DFT results

[HSEsol] Mg3InAlO6 (R3m): theoretical largest energy gap near the Fermi level = 4.182 eV, theoretical electronic gap between occupied and empty levels = 4.182 eV
[PBEsol+SOC] cobalt monogermanide (Pnma, orthorhombic): theoretical E_gap = 0.00 eV; vs observed: CoGe (P213): band gap = 0 eV (metallic, no gap)